A (001)-oriented film of yttrium antimonide (about 12 Å thick, with scandium in place of the outermost yttrium) was studied in DFT (PBE), where its WF equals 4.25 eV.

An atomically thin sheet of 6R-tantalum diselenide (1L nanosheet) was studied in DFT (PBE), where its WF equals 4.63 eV. In experiments on TaSe2 (P63/mmc), the work function is 5.5 eV (film, 4 layers, in-situ ultraviolet photoemission).

Within vdW-DF2, a (110) slab of AuCu$_{2}$Al [Pmmm] (4.4 Å thick film) is found to have a WF of 4.69 eV.

A (111) slab of niobium [Im$\bar{3}$m] (7.6 Å thick film) was studied in DFT (PBEsol), where its WF equals 3.80 eV. Experiment gives it a work function of 4.36 eV (bcc, single crystal, (111) face).